First-principles data

r2SCAN+rVV10 predicts that PbSnS2 (space group P2_1/m) has a V/N of 25.3 Å^3/atom.
r2SCAN gives TiV2Cr (space group Immm) a V/N of 14.1 Å^3/atom.
r2SCAN gives ZnSiAsP (space group I2_12_12_1) a V/N of 20.1 Å^3/atom.
r2SCAN+D4 predicts that ordered SbTe0.5S2.5 (space group Cmcm) has a V/N of 30.0 Å^3/atom.
r2SCAN+rVV10 predicts that La6TcCo (space group P2_1/m) has a V/N of 29.8 Å^3/atom.
r2SCAN+rVV10 predicts that TbSCl (space group P2_1/c) has a V/N of 24.5 Å^3/atom.
r2SCAN+U predicts that V3MoO6 (space group R3) has a V/N of 10.6 Å^3/atom.
HSE06 gives AgCd2AlS4 (space group Pmn21) a V/N of 23.5 Å^3/atom.
When NaMo6Se8 (R-3) is measured, the volume is 20.66 Å³/atom (300 K, diffraction). r2SCAN gives NaMo6Se8 (space group R-3) a V/N of 21.4 Å^3/atom.
r2SCAN+rVV10 gives ordered GaSb0.125As0.875 (space group F-43m) a V/N of 23.2 Å^3/atom.
r2SCAN predicts that ScSn2 (space group I41/amd) has a V/N of 23.6 Å^3/atom.
r2SCAN+rVV10 predicts that Sc2InC MAX phase has a V/N of 18.4 Å^3/atom.
r2SCAN predicts that LaTaON2 (space group Fmmm) has a V/N of 13.1 Å^3/atom.
In experiments on Ag2GeS3 (Cmc21), the volume is 22.06 Å³/atom (diffraction). r2SCAN gives Ag2GeS3 (space group P2_1/c) a V/N of 22.8 Å^3/atom.
r2SCAN predicts that Y4InN3 (space group Cmcm) has a V/N of 17.6 Å^3/atom.
r2SCAN gives Gd2Fe17C3 (space group R-3m) a V/N of 12.6 Å^3/atom.